Simulation summary

| crystal | space group | case | theory | remark | highest zone-center phonon frequency [cm⁻¹] | experiment |
|---|---|---|---|---|---|---|
| Sn$_{3}$Ge | P$\bar{4}$m2, no. 115 | under biaxial strain of -1.6% in the (001) plane | PET-OMAD-S (machine-learned potential) | without LO-TO splitting | 213 | - |
| WMoS4 | P-6m2 | - | LDA+SOC | without LO-TO splitting | 473 | - |
| MoAl$_{2}$ | Fm$\bar{3}$m, no. 225 | - | LDA | doubtful; without LO-TO splitting | 280 | - |
| In$_{4}$ScAlN$_{6}$ | P3m1, no. 156 | - | PBEsol | without LO-TO splitting | 739 | - |
| wurtzite AlAs | P6$_{3}$mc, no. 186 | under biaxial strain of +2% in the (0001) plane | revPBE+D3(BJ) | without LO-TO splitting | 367 | unstrained AlAs (zinc blende, F-43m): highest zone-centre phonon = 363 cm⁻¹ (Raman) |
| LiNiAl$_{2}$ | Fm$\bar{3}$m, no. 225 | pressure: 2 GPa | LDA | without LO-TO splitting | 506 | - |
| CuAu-ordered GaAlN$_{2}$ | - | -3% [001] uniaxial strain | PET-OMat-S (machine-learned potential) | without LO-TO splitting | 672 | - |
| SiSe$_{2}$ | P4$_{2}$/mnm, no. 136 | - | PET-OMat-S+D3(BJ) (machine-learned potential) | without LO-TO splitting | 390 | SiSe2 (bulk chain structure of edge-sharing tetrahedra, Ibam): highest zone-centre phonon = 515 cm⁻¹ (Raman) |
| CdHgSTe | P3m1, no. 156 | - | PBE+D3(BJ) | without LO-TO splitting | 254 | - |
| Ru4GeSi3 | R3 | - | SevenNet-l3i5 (machine-learned potential) | without LO-TO splitting | 416 | - |
| HfSiC$_{2}$ | P3m1, no. 156 | - | PET-MAD-S 1.6 (machine-learned potential) | without LO-TO splitting | 866 | - |
| Sr$_{4}$MgZr$_{3}$O$_{10}$ | I$\bar{4}$m2, no. 119 | - | CHGNet 0.3.0 (machine-learned potential) | without LO-TO splitting | 714 | - |
| Cu3Au-type PdCu$_{3}$ | - | - | PET-OMAD-S (machine-learned potential) | without LO-TO splitting | 244 | - |
| NbPt2Ta3 | Pmc21 | - | PET-OMat-S (machine-learned potential) | without LO-TO splitting | 230 | - |
| Li$_{2}$SeO$_{4}$ | Cmcm, no. 63 | - | PBEsol | without LO-TO splitting | 878 | - |
| CaCl2-type CaBr$_{2}$ | - | +2.4% biaxial strain in (100), no Poisson relaxation | vdW-DF-cx | without LO-TO splitting | 201 | - |
| MgTiO3 | R3m | - | rigid-ion Morse (force field) | without LO-TO splitting | 788 | MgTiO3 (R-3): highest zone-centre phonon = 714 cm⁻¹ (powder, 293 K, Raman spectroscopy) |
| Au$_{3}$CuSn$_{4}$ | P$\bar{3}$m1, no. 164 | - | PBEsol | without LO-TO splitting | 225 | - |
| LuYGa₂O₆ | #44 | on the lattice of LuYAl2O6 | r2SCAN | without LO-TO splitting | 831 | - |
| Ba2SrTi3O9 | Cmmm | - | MACE-MPA-0+D3(BJ) (machine-learned potential) | without LO-TO splitting | 754 | - |
| SnPtSe$_{4}$ | - | two-dimensional (2D) nanosheet, +1.2% in-plane uniaxial strain perpendicular to the shortest lattice vector | PBE | without LO-TO splitting | 226 | - |
| Sb$_{2}$Te$_{3}$ | R$\bar{3}$m, no. 166 | +2% biaxial strain in (0001), no Poisson relaxation | PBE+D3(BJ) | without LO-TO splitting | 160 | unstrained Sb2Te3 (rhombohedral, R-3m): highest zone-centre phonon = 165 cm⁻¹ (Raman spectroscopy) |
| Ga5Al2P2As5 | R3m | - | GFN1-xTB (tight binding) | without LO-TO splitting | 360 | - |
| 1T-NbSe2 | P-3m1 | - | PBE+D3(BJ) | without LO-TO splitting | 311 | - |